With hybrid DFT (HSE06), we obtain for LaCoAgSi₂ (F222) a theoretical electronic band gap of 0.0 eV.

Calculations on Li₂TeI₆ (P-31m) with DFT-LDA yield a theoretical electronic band gap of 1.5 eV.

With WC, we obtain for BaO₂ (barium dioxide) (Cmcm) a theoretical electronic band gap of 2.7 eV.

Calculations on Y₃CoNi₂ (P4/mmm) with hybrid DFT (HSE06) yield a theoretical electronic band gap of 0.0 eV.

Calculations on CsBe₂Cl₅ (C2) with LDA+SOC yield a theoretical electronic band gap of 5.7 eV.

Calculations on BaSrCaMoO₆ (F-43m) with DD-PBE0 yield a theoretical electronic band gap of 4.0 eV.

With DFT (r2SCAN), we obtain for InAsO₄ (indium orthoarsenate) (Cmcm) a theoretical electronic band gap of 2.3 eV.

Calculations on MoCo₈ (I4/mmm) with hybrid DFT (HSE06) yield a theoretical electronic band gap of 0.0 eV.

Calculations on Hf₂ZrTiO₈ (Cmm2) with hybrid DFT (HSE06) yield a theoretical electronic band gap of 4.3 eV.

Calculations on Cd4ZnSTe4 (R3m) with BLYP+D3(BJ) yield a theoretical electronic band gap of 0.3 eV.

With BEEF-vdW, we obtain for anti-CdI2-type dititanium monoxide (P-3m1) a theoretical electronic band gap of 0.0 eV.

Calculations on BaLaZn₂Si₂ (P-3m1) (+1% biaxial strain in the (0001) plane) with DFT (PBEsol) yield a theoretical electronic band gap of 0.0 eV.

Calculations on Au₂Ag₂SnSb (I4mm) with hybrid DFT (HSE06) yield a theoretical electronic band gap of 0.0 eV.

With rMS-RPBEl, we obtain for ZB indium monophosphide a theoretical electronic band gap of 0.8 eV. When it is measured, the band gap is 1.34 eV (298 K).

With HISS, we obtain for Y2BiO2 (I4/mmm) (+4.5% uniaxial strain along [100]) a theoretical electronic band gap of 0.0 eV. Measurements on unstrained Y2BiO2 (I4/mmm) find a band gap of 0 eV (a metal, no gap).

With DD-r2SCANH, we obtain for MgGa2Se4 (I-4) (on the lattice of MgAl2Se4) a theoretical electronic band gap of 3.4 eV. Measurements on unstrained MgGa2Se4 (defect chalcopyrite-like, tetragonal, I-4) find a band gap of 2.96 eV (powder, 300 K, UV-Vis-NIR diffuse reflectance).

With r2SCANh, we obtain for Li₃BrICl (Cc) (+0.75% biaxial strain in the (100) plane) a theoretical electronic band gap of 5.6 eV.

Calculations on MgAgGaTe₃ (Cm) with DD-RSH-CAM yield a theoretical electronic band gap of 1.2 eV.

Calculations on HfVB₄ (Pmma) (2 + 2 superlattice) with v2-sregTM yield a theoretical electronic band gap of 0.0 eV.

With hybrid DFT (HSE06), we obtain for Ruddlesden-Popper dibarium stannate (I4/mmm) a theoretical electronic band gap of 4.4 eV.

With DFT-LDA, we obtain for TiLi₂ (P6/mmm) a theoretical electronic band gap of 0.0 eV.

Calculations on wurtzite zinc monoxide (-0.75% biaxial strain in the (10-10) plane) with DD-r2SCANH yield a theoretical electronic band gap of 3.4 eV. In the lab, unstrained ZnO (hexagonal, P63mc) shows a band gap of 3.3 eV.

With hybrid DFT (HSE06), we obtain for Sc₄RhIn (P4/mmm) (on the lattice of Hf4RhIn) a theoretical electronic band gap of 0.0 eV.

With hybrid DFT (HSE06), we obtain for CoWN₂ (P6₃mc) (remark: not the ground state) a theoretical electronic band gap of 0.0 eV.

Calculations on chalcopyrite CuGaTe2 (I-42d) with hybrid DFT (HSE06) yield a theoretical electronic band gap of 1.3 eV. As measured, it has a band gap of 1.18 eV (chalcopyrite).

Calculations on BaCu2S2 (I41/amd) (-3% biaxial strain in the (001) plane) with hybrid DFT (HSE06) yield a theoretical electronic band gap of 2.6 eV. In experiments on unstrained BaCu2S2 (α, Pnma), the band gap is 2.3 eV.

Calculations on Sc₂ZnSnO₆ (R3) (+2% uniaxial strain along [0001]) with hybrid DFT (HSE06) yield a theoretical electronic band gap of 4.8 eV.

Calculations on SnSi₃ (P3m1) (-2% uniaxial strain along [0001]) with evGW@r2SCAN yield a theoretical electronic band gap of 0.6 eV.

With HSEsol, we obtain for Li6AsBi (P-6m2) a theoretical electronic band gap of 0.7 eV.

Calculations on ZrTiSi₂O₈ (Immm) with DFT (PBEsol) yield a theoretical electronic band gap of 1.3 eV.

With HISS, we obtain for Pt2Se3Te (P3m1) (+2% uniaxial strain along [1-100], other dimensions held) a theoretical electronic band gap of 0.0 eV.

With hybrid DFT (HSE06), we obtain for In₃AlSbP₃ (Pm) a theoretical electronic band gap of 0.6 eV.